Computed values

rev-vdW-DF2 run on PbFCl-type YOCl finished: volume = 16.7 Å³/atom; vs expt.: volume 16.75 Å³/atom (diffraction)
DFT-r2SCAN run on LiPt6B (space group R-3, #148) finished: bulk modulus = 205 GPa
r2SCAN+U run on BaNi3V2O8(OH)2 (space group R-3m, #166) finished: density = 4.60 g/cm³, energy above competing phases = -24 meV/atom
PET-MAD, harmonic (on a structure that the potential relaxed and DFT didn't) run on ordered Cs0.2Rb0.8F (space group C2/m, #12) finished: lowest optical phonon at Γ (negative if imaginary) by a learned potential = 33 cm⁻¹, highest phonon at Γ without the LO shift by a learned potential = 236 cm⁻¹, lowest phonon among the waves that double the cell (negative if imaginary) by a learned potential = 13 cm⁻¹, most imaginary phonon (negative, or 0 if there is none) by a learned potential = 0 cm⁻¹, top of the phonon spectrum by a learned potential = 264 cm⁻¹, mean phonon frequency by a learned potential = 127 cm⁻¹
DFT-HSE06 run on PbCl2 (space group Fm-3m) finished: computed least direct gap = 5.04 eV, density = 5.34 g/cm³, energy above competing phases = 5 meV/atom; vs expt.: PbCl2 (Pnma): band gap 4.86 eV (probably a direct gap, at an unstated temperature, from optical spectra, on microcrystals embedded in NaCl), density 5.85 g/cm³ (293 K)
DFT-PBE run on PtSnSe (space group R3, #146) finished: net magnetic moment = 0.00 μB/atom
DFT-r2SCAN run on Fe2(OH)3Cl (space group P-1, #2) finished: density = 3.26 g/cm³, energy above competing phases = 34 meV/atom, cohesive energy = 4.07 eV/atom
the RPA on formation and cohesion (on PBEsol's orbitals) run on LiMg2Tl (space group Fm-3m, #225) finished: formation energy by the RPA = -0.12 eV per atom, cohesive energy by the RPA = 1.71 eV per atom
r2SCAN+D4 run on P6S19 (space group P1, #1) finished: net magnetic moment = 0.00 μB/atom
r2SCAN+rVV10 run on BaRuCl6 (space group R-3m) finished: net magnetic moment = 0.00 μB/atom
DFT-PBE run on CrPdAs (space group P4/nmm) finished: formation energy = -0.13 eV/atom
PBEsol, harmonic run on Ir3In2S2 (space group R-3m, #166) finished: lowest optical phonon at Γ (negative if imaginary) by PBEsol = 39 cm⁻¹, highest phonon at Γ without the LO shift by PBEsol = 444 cm⁻¹, lowest phonon among the waves that double the cell (negative if imaginary) by PBEsol = 31 cm⁻¹, most imaginary phonon (negative, or 0 if there is none) by PBEsol = 0 cm⁻¹, top of the phonon spectrum by PBEsol = 444 cm⁻¹, mean phonon frequency by PBEsol = 171 cm⁻¹
DFT-r2SCAN run on rock-salt RbI (space group Fm-3m) finished: volume = 50.7 Å³/atom; vs expt.: volume 49.21 Å³/atom (diffraction)
DFT-HSE06 run on ZnPdF6 (space group R-3, #148) finished: computed band gap = 3.93 eV
DFT-r2SCAN run on UCuPN (space group P4/nmm) finished: formation energy = -1.15 eV/atom
DFT-r2SCAN run on BaSmPt (space group P4/nmm) (remark: 4f moments left out; the magnetic order is undecided) finished: net magnetic moment = 0.05 μB/atom
r2SCAN+rVV10 run on GeTe (space group Pnma, #62) finished: computed band gap = 0.30 eV; vs expt.: GeTe (amorphous): optical gap 0.7 eV (298 K, Tauc gap)
DFT-r2SCAN run on cubic Ca2Si finished: computed band gap = 0.78 eV; vs expt.: Ca2Si (Pnma): band gap 0.9 eV (298 K, from conductivity slope or optical absorption edge, not stated which)
DFT-PBE run on AgPO3 (space group P4122, #91) finished: volume = 25.7 Å³/atom; vs expt.: AgPO3 (P21/c): volume 13.11 Å³/atom (diffraction)
r2SCANh run on K3Na(NO3)4 (space group R3, #146) finished: formation energy = -1.02 eV/atom
DFT-r2SCAN run on NbCuSiH (space group P4/nmm, #129) finished: density = 6.92 g/cm³, cohesive energy = 4.56 eV/atom, states at Fermi level = 0.33 per eV per atom
DFT-HSE06 run on CsAg2PS4 (space group I222, #23) finished: computed band gap = 2.46 eV
DFT-PBE run on CsCl-type GdAg (space group Pm-3m) finished: density = 8.79 g/cm³, energy above competing phases = -100 meV/atom, cohesive energy = 3.43 eV/atom, states at Fermi level = 0.74 per eV per atom
r2SCAN+U+rVV10 run on RbCrI3 (space group P-1) finished: formation energy = -1.00 eV/atom
DFT-PBE run on LaAlSi2 (space group P-3m1) finished: net magnetic moment = 0.00 μB/atom
DFT-r2SCAN run on U2SnN2 (space group I4/mmm) finished: formation energy = -1.31 eV/atom
DFT-r2SCAN run on Hf3BeN (space group Cmcm, #63) finished: computed band gap = 0.00 eV
DFT-r2SCAN run on U4TiC3 (space group R-3m, #166) finished: density = 14.81 g/cm³, energy above competing phases = 84 meV/atom, cohesive energy = 6.52 eV/atom, states at Fermi level = 1.19 per eV per atom
DFT-r2SCAN run on Mn3Ru3BAs2 (space group P-62m, #189) finished: volume = 13.1 Å³/atom
DFT-PBE run on Na3BS3 (space group R-3c, #167) finished: shear modulus = 6.2 GPa, Young's modulus = 17 GPa
vdW-DF-cx run on TlBi2O4Br (space group P4/mmm) finished: net magnetic moment = 0.00 μB/atom
DFT-HSE06 run on CaWO4 (space group I-42m, #121) finished: net magnetic moment = 0.00 μB/atom